formula	symmetry	functional	V/N [A^3/atom]	experimental value
beryllium selenide (BeSe)	P6$_{3}$/mmc, hexagonal	r²SCAN	14.8	-
cubic BaCl$_{2}$	Fm$\bar{3}$m, cubic	GGA-PBEsol	31.4	volume = 32.95 Å³/atom (diffraction)
intermetallic NbPtAl$_{2}$	Cmmm, orthorhombic	HSE	15.5	-
scandium indium sulfide (ScInS$_{2}$)	R3m, rhombohedral	r²SCAN	22.6	-